Task: estimate the r²SCAN result for AuCu3Sn4 in C2.
Answer: shortest distance from Au to its first shell of neighbours 2.620 Å and longest distance from Au to its first shell of neighbours 2.818 Å

Experiment gives Re3B (Cmcm) at ambient pressure a volume of 12.21 Å³/atom (diffraction).
Task: estimate the PET-OMat-S (machine-learned potential) result for Re3B in Cmcm (at 9 GPa).
Answer: volume 12.3 Å³ per atom

Task: estimate the PET-MAD-S 1.6 (machine-learned potential) result for InAlGaAs3 in Cm.
Answer: lowest optical phonon at the zone centre (negative if imaginary) 48.55 cm⁻¹

Q: What does CHGNet 0.3.0 (machine-learned potential) give for ThPt2Si2 in P4/nmm (-1% biaxial strain in the (001) plane) (remark: without LO-TO splitting)?
A: The highest zone-center phonon frequency is 279 cm⁻¹.

Q: What does GGA-PBE give for SnSiGe2 in P-4m2 (+1.2% uniaxial strain along [001])?
A: The lowest optical phonon at the zone centre (negative if imaginary) is 48.96 cm⁻¹.

Task: estimate the GGA-PBEsol result for Ba2TiPbO6 in P4mm.
Answer: mean electron effective mass 0.44 electron masses

Q: What does MACE-MPA-0 (machine-learned potential) give for Sr2RuTiO6 in P4/mmm (+1.6% biaxial strain in the (001) plane)?
A: The energy relative to the unstrained cell is 5.153 meV/atom and the mean in-plane stress, positive in tension is 4.015 GPa.

Q: What does GFN1-xTB (tight binding) give for SnSi3C2Ge2 in Pm (at 20 GPa) (remark: doubtful: it relaxed to a cell whose proportions differ from the given one's by over 8%)?
A: The density of states within about 0.2 eV of the Fermi level is 0.191 states/eV per atom.

Task: estimate the GGA-PBEsol result for Pb6SSe3Te2 in P3m1.
Answer: density 8.286 g/cm³, mean distance to the nearest neighbour 3.068 Å, lattice constant a 4.370 Å, lattice constant c 21.42 Å and mean distance from the Pb site to its first shell of neighbours 3.094 Å

Task: estimate the MACE-MPA-0 (machine-learned potential) result for Na3SbSeS3 in R3m (-2.25% biaxial strain in the (0001) plane, other dimensions held).
Answer: energy relative to the unstrained cell 3.678 meV/atom and mean in-plane stress, positive in tension -1.107 GPa

Task: estimate the DFT-LDA result for Co4Ni3Cu in Pmmm (-1.5% uniaxial strain along [010]).
Answer: net magnetic moment 1.03 μB per atom

Task: estimate the GGA-PBEsol result for a sheet of AsTeCl.
Answer: theoretical band gap 1.54 eV